Formula, Symmetry, Case, experiment, Method, Remark, Calculated electronic band gap [eV]
Cu₂WS₅, "C2/m, #12", -, -, DFT-r2SCAN, -, 0.00
CrPt₂Cd, "P4/mmm, #123", under uniaxial strain of -2.4% in the [110] direction, -, DFT-r2SCAN, -, 0.00
PbZnSe2, I-42d, -, -, DFT-HSE06, -, 1.53
ruthenium sesquisilicide, "P-3m1, #164", -, Ru2Si3 (Pbcn): band gap 1.1 eV (300 K), DFT-r2SCAN, -, 0.00
Ni₆Cu₅Al, "Immm, #71", under uniaxial strain of -1% in the [010] direction, -, DFT-PBEsol, -, 0.00
WGeO₄, "Pnna, #52", -, -, DFT-HSE06, -, 1.97
HfCoGe2, P4/nmm, -, -, DFT-HSE06, -, 0.00
CsMg₄SbAs₂, "P4/mmm, #123", +2% equibiaxial strain in (100), -, DFT-HSE06, -, 1.51
NaLi₂Rh₃S₆, "R-3, #148", under uniaxial strain of +0.8% in the [0001] direction, -, DFT-HSE06, -, 2.12
WCu₃, "Pmmn, #59", keeping the WNi₃ lattice, -, DFT-HSE06, -, 0.00
C₁₆H₁₂N₈O₂, "P-1, #2", -, -, HSE06+D3(BJ), -, 2.98
TiW2CrN4, P3m1, P3m1 order with 14% unlike pairs, -, DFT-r2SCAN, -, 0.00
C₆H₄F₈N₂O₆, "P-1, #2", +1.6% equibiaxial strain in (100), -, HSE06+D3, -, 6.37
θ-tantalum mononitride, "P-6m2, #187", -, "TaN (ε, hexagonal, P-62m): band gap 0 eV (a metal, no gap)", vdW-DF3-opt2, -, 0.00
Ca₃Hf₂Te₇, "I4/mmm, #139", -, -, DFT-HSE06, -, 0.00
BaLaPd2P2, P-3m1, -3.6% biaxial strain in the (0001) plane, -, DFT-HSE06, -, 0.00
CoNi₂Pd, "P4/mmm, #123", keeping the CoPt₂Pd lattice, -, DFT-PBEsol, -, 0.00
PbZn₄Te₅, "R-3m, #166", -, -, DFT-r2SCAN, -, 0.00
NaLiGeTeO₆, "R3, #146", -, -, DFT-HSE06, -, 5.20
Ti₂NbAl₅, "I4/mmm, #139", +2.25% [100]/[001] shear strain, -, DFT-r2SCAN, -, 0.00
TiRh3, Pm-3m, +1.8% shear strain between [110] and [001], "unstrained TiRh3 (Pm-3m): band gap 0 eV (a metal, no gap)", LAK, -, 0.00
BaGa₂GeO₆, "R-3, #148", "ordered, space group R-3, 33% unlike pairs", -, DFT-PBEsol, -, 0.93
TiCoNi₂Ge₂, "P4mm, #99", -, -, r2SCAN-L, -, 0.00
Cs₂TiF₂I₄, "C2/m, #12", -, -, DFT-HSE06, -, 1.93
SrLaFeSnO6, Pc, -, -, CAM-B3LYP, not the ground state, 6.27
SbNO₂F₆, "Cmmm, #65", -, -, HSE06+D3, -, 5.90
orthorhombic tridymite (silicon dioxide), "C222₁, #20", -, SiO2 (phase not stated): band gap 9.0 eV (indirect), DFT-HSE06, -, 7.39
vacancy-ordered double perovskite rubidium hexachloroplatinate(IV), -, "(001)-plane biaxial strain: +1%, cell clamped out of plane", -, MS-PBEl, -, 2.23
Ti₄RuZn, "P4/mmm, #123", -, -, DFT-r2SCAN, -, 0.00
chalcopyrite ZnSnAs2, I-42d, +0.8% uniaxial strain along [110], "unstrained ZnSnAs2 (I-42d): band gap 0.7 eV (polycrystal, thermal gap from Arrhenius slope of high-temperature conductivity)", DFT-HSE06, -, 0.66
Cd3Zn3S4Se2, C2/m, on the lattice of Cd3Sn3S4Se2, -, DFT-HSE06, -, 1.16
anatase titania, "I4₁/amd, #141", "(001)-plane biaxial strain: +2%, cell clamped out of plane", "unstrained TiO2 (anatase, I41/amd): band gap 3.2 eV", B3LYP, -, 3.85